Q: What does PBE+D3(BJ) give for a 2D slab of Cl1 Y1 (two layers, turned 180°, Cl over Y)?
A: The lattice constant a is 3.675 Å, the mean distance to the nearest neighbour is 2.759 Å, the height between the outermost atoms is 15.72 Å and the spacing of the two layers' centres is 9.366 Å.

Task: estimate the LDA result for Ir1 Re3 (I4/mmm).
Answer: density of states within about 0.4 eV of the Fermi level 0.782 states/eV per atom

Task: estimate the MS2 result for anatase HfO2 (I41/amd).
Answer: calculated band gap 4.66 eV
Experimentally, HfO2 (phase not stated) has a band gap of 6.07 eV.

Q: What does r²SCAN+D3(BJ) give for a 2D slab of Bi2 S3 (two layers, parallel, S over S)?
A: The lattice constant a is 4.003 Å, the mean distance to the nearest neighbour is 2.772 Å, the height between the outermost atoms is 16.83 Å and the spacing of the two layers' centres is 10.21 Å.

Task: estimate the PW91 result for As1 Ca4 O1 P1 (I4mm) (1 + 1 superlattice) (remark: doubtful: it includes the strain energy of another functional's geometry).
Answer: energy of formation -1.83 eV per atom

Q: What does r²SCAN+D3(BJ) give for C2 Nb1 Sb1 (P63mc)?
A: The lattice constant a is 3.380 Å, the lattice constant c is 14.80 Å, the density is 5.413 g/cm³, the mean distance to the nearest neighbour is 2.097 Å and the mean distance from Nb to its 4 nearest neighbours is 2.048 Å.

Q: What does PW91 give for Al1 Si1 Y1 (Cmcm)?
A: The density of states within about 0.4 eV of the Fermi level is 0.305 states/eV per atom.

Q: What does PBE+D4 give for a 2D slab of In1 Se1 (two layers, turned 180°, Se over Se)?
A: The binding energy of the two layers is 0.182 J/m².

Q: What does PET-MAD-S 1.6 (machine-learned potential) give for Al1 B2 In1 Sb4 (P-4m2) (1 + 1 superlattice)?
A: The elastic constant C44 is 48.00 GPa.

Task: estimate the GLLB-SC result for S2 Se1 Te1 Zn4 (Cm) (1 + 1 superlattice).
Answer: mean electron mass 0.16 electron masses

Task: estimate the MS2 result for a 2D slab of Br1 Cl1 Ni1 (two layers, turned 180°, Cl over Cl).
Answer: net moment 0.67 μB per atom

Q: What does PBEsol give for I1 Mg1 P1 Zn1 (Pc) (2 + 2 superlattice)?
A: The volume is 27.4 Å³ per atom.

Task: estimate the PBE result for Cd3 S2 Te2 Zn1 (Pm).
Answer: energy of formation -0.52 eV per atom

Task: estimate the PBE result for CoNiGe4 (P4/mmm).
Answer: volume 15.5 Å³ per atom

Q: What does optB88-vdW give for Pd1 Pt1 Si2 (Pmc21)?
A: The volume is 15.5 Å³ per atom.

Task: estimate the r2SCAN result for C1 Pb1 Si1 Sn1 (Pmm2) (1 + 1 superlattice).
Answer: density of states within about 0.4 eV of the Fermi level 0.194 states/eV per atom

Task: estimate the PBE result for Ca1 Cd1 Cl2 H2 O2 (P3m1) (3 + 3 superlattice).
Answer: calculated band gap 2.46 eV

Q: What does rev-vdW-DF2 give for Pt1 S2 Se2 Sn1 (Cm) (3 + 3 superlattice)?
A: The volume is 22.4 Å³ per atom.

Task: estimate the PBE+U result for 2H-BaMnO3 (P63/mmc) (remark: not the ground state).
Answer: net moment 0.60 μB per atom

Task: estimate the PW91 result for 2H-CuScO2 (remark: doubtful: it includes the strain energy of another functional's geometry).
Answer: energy of formation -2.41 eV per atom

Task: estimate the HSE06 result for a 2D slab of Sb2 Se2 Te1 (two layers, turned 180°, Se over Te).
Answer: calculated band gap 0.54 eV

Q: What does LDA give for a sheet of BiSbSe3 (two layers, turned 180°, Se over Se)?
A: The ionization potential is 5.73 eV.

Q: What does PBE give for TiVGe2Si2 (F222) (1 + 1 superlattice)?
A: The energy of formation is -0.37 eV per atom.

Task: estimate the r2SCAN result for Ga1 Sb1.
Answer: shear modulus (Hill average) 31.87 GPa, Young's modulus (Hill average) 79.40 GPa, elastic constant C11 83.36 GPa, elastic constant C12 36.39 GPa, elastic constant C44 39.09 GPa and Poisson's ratio (Hill average) 0.246
Experiment gives it a shear modulus of 34.2 GPa (isotropic average of measured elastic constants), a Young's modulus of 76 GPa (sphalerite), a C11 of 88.38 GPa, a C12 of 40.4 GPa (cubic, 298 K), a C44 of 43.16 GPa (298 K, ultrasonic wave velocities) and a Poisson's ratio of 0.3 (sphalerite).